formula & space group & system & functional & result & expt. \\
\hline
orthorhombic O7TaY3 & Cmcm, No. 63 & (010) in-plane biaxial strain of -1% & PET-OMat-S (machine-learned potential) & volume 13.2 Å³ per atom & unstrained O7TaY3 (C2221): volume = 13.17 Å³/atom (diffraction) \\
rhombohedral Fe3Ga4Mn & R3, No. 146 & - & r2SCAN & density of states within about 0.2 eV of the Fermi level 0.529 states/eV per atom; spin polarisation near the Fermi level -66.50 %; largest spin moment on one atom 3.099 μB & - \\
monoclinic Cu2Se2SnTe2Zn & C2, No. 5 & +0.75% uniaxial deformation along [001] & SG4 & density of states within about 0.2 eV of the Fermi level 0.078 states/eV per atom & - \\
hexagonal Bi2La2NiPd & P-6m2, No. 187 & - & HSE06 & elastic constant C33 96.75 GPa; elastic constant C44 35.93 GPa; Poisson's ratio (Hill average) 0.330; longitudinal speed of sound in a polycrystal 3.547 km/s; transverse speed of sound in a polycrystal 1.786 km/s; elastic Debye temperature 202.1 K & - \\